{"compound": "tetragonal NaZnAs", "space_group": "P4/nmm, no. 129", "method": "r²SCAN", "bulk modulus [GPa]": 44}
{"compound": "tetragonal Au₂Bi", "space_group": "I4/mmm, no. 139", "method": "r²SCAN", "colour CIELAB (L*)": 90, "colour CIELAB (a*)": -3, "colour CIELAB (b*)": 4, "colour CIELAB (C*)": 5}
{"compound": "monoclinic Na₂TcCl₂F₄", "space_group": "C2/m, no. 12", "method": "r²SCAN", "electrons per atom (filled shells, Tc 4d)": 4.7, "band centre from the valence band top (filled shells, Tc 4d) [eV]": -3.37, "electrons per atom (filled shells, Cl 3p)": 5.5, "band centre from the valence band top (filled shells, Cl 3p) [eV]": -2.33, "electrons per atom (filled shells, F 2p)": 5.6, "band centre from the valence band top (filled shells, F 2p) [eV]": -4.31}
{"compound": "rhombohedral Sc₃Rh₄In", "space_group": "R3̄m, no. 166", "method": "r²SCAN", "colour CIELAB (L*)": 72, "colour CIELAB (a*)": 6, "colour CIELAB (b*)": 9, "colour CIELAB (C*)": 11}
{"compound": "monoclinic Ni₈Al₂Sn", "space_group": "C2/m, no. 12", "method": "r²SCAN", "resistivity times mean free path along worst axis [×10⁻¹⁶ Ω m²]": 11.4}
{"compound": "orthorhombic MnRhP₂", "space_group": "Pmc2₁, no. 26", "method": "r²SCAN", "shear modulus [GPa]": 88.7, "Young's modulus [GPa]": 211, "Poisson ratio": 0.19, "density [g/cm³]": 6.81, "hydrostatic bulk modulus [GPa]": 114, "universal anisotropy index": 0.16}
{"compound": "rhombohedral Y₆NbO₁₂", "space_group": "R3̄, no. 148", "method": "r²SCAN", "mean Bader charge (Y) [e]": 2.24, "mean Bader charge (Nb) [e]": 2.89, "mean Bader charge (O) [e]": -1.36}
{"compound": "tetragonal La₄Si₂Sb", "space_group": "I4̄2d, no. 122", "method": "r²SCAN", "permittivity at 633 nm (ε1)": 5.3, "permittivity at 633 nm (ε2)": 13}
{"compound": "orthorhombic MnPdAs₂", "space_group": "Pmn2₁, no. 31", "method": "r²SCAN", "theoretical band gap [eV]": 0.00}
{"compound": "monoclinic Sc₂Ru₃Si₄", "space_group": "C2/c, no. 15", "method": "r²SCAN", "volume [Å³ per atom]": 14.7, "experiment": "volume 14.74 Å³/atom (293 K, diffraction)"}
{"compound": "monoclinic Cs₃La₂DySe₆", "space_group": "C2/m, no. 12", "method": "r2SCAN+rVV10", "distance to the next valence band [eV]": 0.00}
{"compound": "monoclinic Bi₃FeCr₂O₁₂", "space_group": "C2/c, no. 15", "method": "HSE", "sizes of the largest moments within atomic spheres (Fe) [μB]": 3.90, "sizes of the largest moments within atomic spheres (O) [μB]": 0.13}
{"compound": "monoclinic UNp₂HfN₄", "space_group": "P2/m, no. 10", "system": "237Np Mössbauer resonance", "method": "r²SCAN", "mean isomer shift against NpAl2 [mm/s]": 1}
{"compound": "triclinic C₅H₈N₂O", "space_group": "P1̄, no. 2", "method": "r2SCAN+rVV10", "elastic constant (C11) [GPa]": 25.5, "elastic constant (C12) [GPa]": 6.2, "elastic constant (C13) [GPa]": 9.4, "elastic constant (C22) [GPa]": 24.7, "elastic constant (C23) [GPa]": 12.4, "elastic constant (C33) [GPa]": 34.2}
{"compound": "monoclinic CsUCl₅", "space_group": "C2/c, no. 15", "method": "r2SCAN+U shifted to the HSE06 gap", "onset of direct absorption at 1 per μm [eV]": 4.53, "theoretical onset above band gap [eV]": 1.18, "onset of direct absorption at 10 per μm [eV]": 4.95, "direct absorption at 589 nm [per μm]": 0.00, "efficiency of an ideal solar cell 0.5 μm thick by direct absorption [%]": 0.1}
{"compound": "orthorhombic Ni₁₄CuAs", "space_group": "Amm2, no. 38", "method": "r²SCAN", "electrons per atom (filled shells, As 4p)": 3.8, "band centre from the Fermi level (filled shells, As 4p) [eV]": -5.91}
{"compound": "Hf2Zr2Ti3", "space_group": "C2/m", "method": "r²SCAN", "absorption of a small sphere in water (400 to 700 nm) [μm²/μm³]": 13, "absorption of a small sphere in water (700 to 1350 nm) [μm²/μm³]": 4.0}
{"compound": "monoclinic K₂Tl₂SnCl₆", "space_group": "C2/m, no. 12", "method": "HSE", "theoretical least direct gap [eV]": 3.62, "theoretical band gap with spin-orbit coupling [eV]": 3.26, "theoretical least direct gap with spin-orbit coupling [eV]": 3.40}
{"compound": "cubic TaMnRuGa", "space_group": "F4̄3m, no. 216", "method": "r²SCAN", "net moment [μB per atom]": 0.00}
{"compound": "CsEu2Cl5", "space_group": "I4/mcm", "method": "r2SCAN+rVV10 shifted to the HSE06 gap", "refractive index at long wavelengths": 1.75, "electronic permittivity": 3.05, "refractive index at 589 nm": 1.78, "birefringence at long wavelengths": 0.054, "birefringence at 589 nm": 0.068, "Abbe number": 25}
{"compound": "hexagonal lithium phosphide", "space_group": "P6₃/mmc, no. 194", "method": "r²SCAN", "bulk modulus [GPa]": 41, "experiment": "bulk modulus 30 GPa (hexagonal Na3As-type, powder, 300 K, XRD pressure-volume data)"}
{"compound": "tetragonal NiIr", "space_group": "I4₁/amd, no. 141", "method": "r²SCAN", "shear modulus [GPa]": 143, "Young's modulus [GPa]": 370, "Poisson ratio": 0.29, "density [g/cm³]": 16.8, "hydrostatic bulk modulus [GPa]": 294, "universal anisotropy index": 0.51}
{"compound": "tetragonal CsK₂Mg₂F₇", "space_group": "I4/mmm, no. 139", "method": "r2SCAN shifted to the HSE06 gap", "onset of direct absorption at 1 per μm [eV]": 8.88, "theoretical onset above band gap [eV]": 0.22, "onset of direct absorption at 10 per μm [eV]": 10.09, "direct absorption at 589 nm [per μm]": 0.00, "efficiency of an ideal solar cell 0.5 μm thick by direct absorption [%]": 0.0}
{"compound": "rhombohedral Cs₂RbVF₆", "space_group": "R3̄m, no. 166", "method": "r2SCAN+U", "quadrupole coupling size (Rb) [MHz]": 0.924, "highest NQR line (Rb) [MHz]": 0.462, "field gradient Vzz (V) [×10²¹ V/m²]": 8.56, "field gradient's asymmetry (V)": 0.00, "quadrupole coupling size (V) [MHz]": 10.8, "highest NQR line (V) [MHz]": 2.31}